DFT-LDA run on CdZnSnGeO6 (space group R3), neutral Ge vacancy, 40-atom cell finished: net magnetic moment of the simulation cell (spin only) = 4 μ_B, maximum atom-resolved spin moment = 0.538 μ_B
PBE+D3(BJ) run on Bi4SeTe5 (space group Pm, No. 6) finished: ΔE_f = -0.24 eV/atom
rSCAN run on K2ClBr (space group R-3m), Se substituting for Cl, 25% Se finished: net magnetic moment of the simulation cell (spin only) = 1 μ_B, maximum atom-resolved spin moment = 0.362 μ_B
WC run on D022 VPd3 (space group I4/mmm), (100) surface, 5.7 Å film finished: surface energy = 2.27 J/m^2
GGA-PBE run on NaSnP (space group P6_3mc, No. 186), (11-20) facet, 3.8 Å thick film finished: electron affinity χ = 3.09 eV
GGA-PBEsol run on fcc aluminum, substitutional Hg (Hg_Al), substitution level 1/27 finished: density of states N(E) averaged over approximately E_F ± 0.4 eV = 0.381 states/eV per atom
GGA-PBE run on BaSrF4 (space group P4/nmm), (100) surface, 6.3 Å film (remark: doubtful: it includes the strain energy of another functional's geometry) finished: surface energy = 0.47 J/m^2
optB88-vdW run on InAlSb2 (space group P3m1, No. 156), (11-20) facet, 6.7 Å thick film finished: theoretical direct gap E_g,dir = 0.984 eV
HSE06@PBE run on Ga5As4Sb (space group Cm), (010) surface, 8.1 Å film finished: ionization energy = 5.22 eV
GGA-PBEsol run on IrPtSi2 (space group Pmn2_1, No. 31), (100) facet, 7.1 Å thick film finished: density of states N(E) averaged over approximately E_F ± 0.4 eV = 0.439 states/eV per atom
RPBE run on fluorite-type CoSi2 (space group Fm-3m) finished: density of states N(E) averaged over approximately E_F ± 0.2 eV = 0.339 states/eV per atom, average Fermi velocity = 7.493 10⁵ m/s
r²SCAN run on MgZnSiO4 (space group Imma, No. 74), neutral O vacancy (V_O) (next to 1 Mg, 2 Si and 1 Zn), vs. pure elements, 28 atoms/cell finished: formation energy = 6.09 eV
GGA-PBE run on MoPH (space group P-6m2), (11-20) surface, 6.1 Å film finished: work function Φ = 4.58 eV
GGA-PBE run on AlB2-type titanium diboride (space group P6/mmm, No. 191) finished: density of states N(E) averaged over approximately E_F ± 0.2 eV = 0.127 states/eV per atom
HSE run on wurtzite InSb (space group P63mc), (10-10) surface, 15.9 Å film finished: ionization energy = 4.86 eV [experimental value: InSb (F-43m): ionisation energy = 4.77 eV]
DFT-LDA run on alpha-molybdenum ditelluride, nanosheet, 1 ML finished: electron affinity χ = 4.02 eV [experimental value: MoTe2 (P63/mmc): electron affinity = 4.14 eV (film, 5.6 nm, UPS valence edge combined with the Tauc gap)]
GGA-PBE run on NbWSi4 (space group C2/m, No. 12), (100) facet, 12.1 Å thick film finished: surface energy = 2.07 J/m^2
GGA-PBEsol run on PdF4 (palladium tetrafluoride) (space group I4_1md, No. 109) finished: volume per atom = 12.8 Å³/atom [experimental value: PdF4 (Fdd2): volume = 12.57 Å³/atom (diffraction)]
GGA-PBEsol run on ScAlO3 (space group R3c), Mg substituting for Sc, 1 in 8 finished: lattice parameter a = 5.071 Å, lattice parameter c = 13.07 Å, average distance from the dopant site to its 6 nearest neighbors = 2.122 Å, ΔV/V (per-atom volumes) = -0.513 %
DFT-LDA run on In3GaS4 (space group Cm, No. 8), nanosheet, 2-layer (remark: doubtful) finished: ionization energy = 6.20 eV
WC run on TiAl2GaO6 (space group R3) finished: net magnetic moment μ = 0.10 μB per atom
GGA-PBE run on Na2PS3 (space group C2/m, No. 12), (110) facet, 16.7 Å thick film finished: ionization energy = 4.98 eV
PBEsol+D3 run on thortveitite-type indium germanate, (110) facet, 16.0 Å thick film finished: ionization energy = 7.29 eV
rev-vdW-DF2 run on TaNb2CN2 (space group Immm), (001) surface, 4.7 Å film finished: work function Φ = 3.90 eV
GGA-PBE run on RhCo (space group R-3m), Ag substituting for Rh, 1 in 16 finished: density of states N(E) averaged over approximately E_F ± 0.4 eV = 1.363 states/eV per atom, spin polarisation in the vicinity of the Fermi level = -35.27 %, net magnetic moment of the simulation cell (spin only) = 37.92 μ_B, maximum atom-resolved spin moment = 1.964 μ_B
SevenNet-l3i5 (machine-learned potential) run on Fe2AlO4 spinel finished: volume per atom = 10.5 Å³/atom
WC run on PtPdSi (space group I-4m2), neutral Si-on-Pd antisite, 24-atom cell, from the pure elements (remark: doubtful: it includes the strain energy of another functional's geometry) finished: formation energy = 1.79 eV
GGA-PBE run on TaMo (space group Cmmm, No. 65), (010) facet, 11.7 Å thick film finished: average distance from each atom to its closest neighbor = 2.748 Å, slab thickness between the outermost nuclei = 9.318 Å, shortest interatomic distance d_min = 2.720 Å
r²SCAN run on NaBi (space group P4/mmm, No. 123), (110) facet, 9.6 Å thick film finished: work function Φ = 3.01 eV
GGA-PBEsol run on monoclinic aluminum niobate, (100) facet, 5.8 Å thick film finished: average distance from each atom to its closest neighbor = 1.842 Å, slab thickness between the outermost nuclei = 4.072 Å, shortest interatomic distance d_min = 1.805 Å
PET-OMat-S+D3(BJ) (machine-learned potential) run on In2SeS (space group P-6m2, No. 187) finished: ΔE_f = -0.54 eV/atom
r²SCAN run on Ti8N5 (space group P-4m2), neutral C interstitial, 26-atom cell finished: density of states N(E) averaged over approximately E_F ± 0.4 eV = 0.536 states/eV per atom